Simulation summary

- FeAl (Imma, #74), under biaxial strain of +3% in the (001) plane: HSE06 (remark: doubtful: it relaxed to a cell whose proportions differ from the given one's by over 8%) mean atomic volume 14 Å³/atom [observed: unstrained FeAl (Pm-3m): volume 12.32 Å³/atom (diffraction)]